DFT results

1. LaAgZn2 (R3m): GGA-PBEsol elastic Debye temperature 200.7 K
2. trigonal rubidium palladium fluoride Rb₂PdF₆ (P-3m1), at 5 GPa: r2SCAN meta-GGA lowest optical phonon at the zone centre (negative if imaginary) 102.7 cm⁻¹, mean electronic relative permittivity 2.651, long-wavelength refractive index (mean over directions) 1.628, birefringence (extraordinary less ordinary index) -0.044
3. cubic Nb-Ti-Mo compound NbTiMo₂ (F-43m): r2SCAN meta-GGA volume 16.2 Å³ per atom
4. orthorhombic As3 Ga3 In1 N1 (Amm2): r2SCAN meta-GGA formation energy -0.13 eV per atom
5. tetragonal Ti-Cu-Pd compound Ti₂CuPd₅ (I4/mmm), -3.6% biaxial strain in the (001) plane, other dimensions held: EAM (force field) lowest optical phonon at the zone centre (negative if imaginary) 61.65 cm⁻¹
6. trigonal As1 B6 P2 Sb3 (P3m1): r2SCAN meta-GGA mean electron effective mass 0.39 electron masses
7. rhombohedral Ba2 I1 O6 Tl1 (R3), on the lattice of Sr2TlIO6: r²SCAN+D3(BJ) lowest optical phonon at the zone centre (negative if imaginary) -89.21 cm⁻¹, mean electronic relative permittivity 4.614, long-wavelength refractive index (mean over directions) 2.148
8. Sn2F3Br (Cmcm): SOGGA hole mass (harmonic mean over directions) 0.781 m_e
9. BeCu2GeS4 (I-42m): DFT-LDA elastic constant C13 81.23 GPa, elastic constant C33 142.7 GPa, elastic constant C44 60.25 GPa, Poisson's ratio (Hill average) 0.307, longitudinal speed of sound in a polycrystal 6.089 km/s, transverse speed of sound in a polycrystal 3.215 km/s
10. GaAlB2As4 (Cm), on the lattice of GaAlB2P4: TPSSh computed smallest direct gap 1.273 eV
11. monoclinic C2 Li1 O2 (C2/m): mBEEF volume 11.0 Å³ per atom
12. wurtzite CdS (P63mc): PET-OMAD-S (machine-learned potential) volume 24.8 Å³ per atom [observed: volume 25.12 Å³/atom (diffraction)]
13. tetragonal Sc-Rh-Zn compound ScRhZn₂ (I4/mmm), on the lattice of ScRhCu2: GGA-PBEsol density of states within about 0.2 eV of the Fermi level 0.265 states/eV per atom, mean Fermi velocity 7.605 10⁵ m/s, Drude plasma energy (mean over directions) 5.572 eV, Drude plasma energy (in the basal plane) 5.919 eV, Drude plasma energy (along c) 4.804 eV, resistivity times mean free path, ρλ (mean over directions) 12.71 10⁻¹⁶ Ω m²
14. Mg3V2O8 (Cmce), +1% biaxial strain in the (001) plane, other dimensions held: GAM energy relative to the unstrained cell 1.209 meV/atom, mean in-plane stress, positive in tension 2.271 GPa
15. orthorhombic La-Rh-Ga compound LaRhGa (Amm2): r2SCAN meta-GGA volume 22.6 Å³ per atom
16. tetragonal rubidium strontium arsenide RbSrAs (P4/nmm): GGA-PBEsol formation energy -0.77 eV per atom
17. tetragonal Cd1 Cu1 O1 S1 (P4/nmm), -1.5% biaxial strain in the (100) plane: HSE06 hybrid DFT (remark: doubtful) energy relative to the unstrained cell 1.660 meV/atom
18. SrPdO3 (C2/m), -1% biaxial strain in the (010) plane: SOGGA11 mean electronic relative permittivity 5.302, long-wavelength refractive index (mean over directions) 2.303
19. rhombohedral gallium aluminum oxide GaAlO₃ (R3c): r2SCAN meta-GGA lowest optical phonon at the zone centre (negative if imaginary) 196.0 cm⁻¹, mean lattice thermal conductivity at 300 K 17.27 W/(m K), lattice thermal conductivity across the c axis at 300 K 16.23 W/(m K), lattice thermal conductivity along the c axis at 300 K 19.34 W/(m K), mean lattice thermal conductivity at 300 K with a single isotope of each element 17.40 W/(m K)
20. CsCl-type RuSi, +3.38% shear strain between [110] and [001]: r2SCAN meta-GGA lowest optical phonon at the zone centre (negative if imaginary) 196.0 cm⁻¹
21. ScCoIr2B2 (Cccm), +2% biaxial strain in the (010) plane: GGA-PBEsol volume 12.2 Å³ per atom
22. monoclinic Br2 Cd3 Cl1 P1 (Pm): PET-OMAD-S (machine-learned potential) lowest optical phonon at the zone centre (negative if imaginary) 20.03 cm⁻¹
23. monoclinic cadmium tin zinc oxide CdSn₂ZnO₄ (Pm): DSH computed band gap 1.62 eV
24. orthorhombic B1 In4 Sb5 (Imm2): HSE12s volume 30.9 Å³ per atom
25. cubic Ta-Hg compound Ta₃Hg (Pm-3n): GGA-PBEsol bulk modulus 197 GPa
26. fluorite-type SrCl2 (Fm-3m): r2SCAN meta-GGA mean lattice thermal conductivity at 300 K 2.917 W/(m K), mean lattice thermal conductivity at 300 K with a single isotope of each element 2.940 W/(m K) [observed: thermal conductivity 2.2074 W/(m K) (ceramic, 299.01 K, 99% dense, hot pressed with 3 vol% TiO2, corrected for radiation and TiO2, radial heat flow)]
27. tetragonal Mo-Ni-Cu compound MoNiCu₂ (P4mm): RPA@r²SCAN formation energy 0.09 eV per atom
28. SnSi4 (I-4m2), on the lattice of GeSi4: GGA-PBEsol lowest optical phonon at the zone centre (negative if imaginary) 44.25 cm⁻¹
29. tetragonal titanium gallium arsenide TiGaAs (P4/nmm): r2SCAN meta-GGA volume 16.8 Å³ per atom
30. scheelite-type LuAsO₄: mBEEF formation energy -2.59 eV per atom
31. Al4P3As (Pmm2): sX-LDA volume 20.4 Å³ per atom
32. In2PbF4 (I4/mmm): MS0 (remark: doubtful: it includes the strain energy of another functional's geometry) formation energy -1.90 eV per atom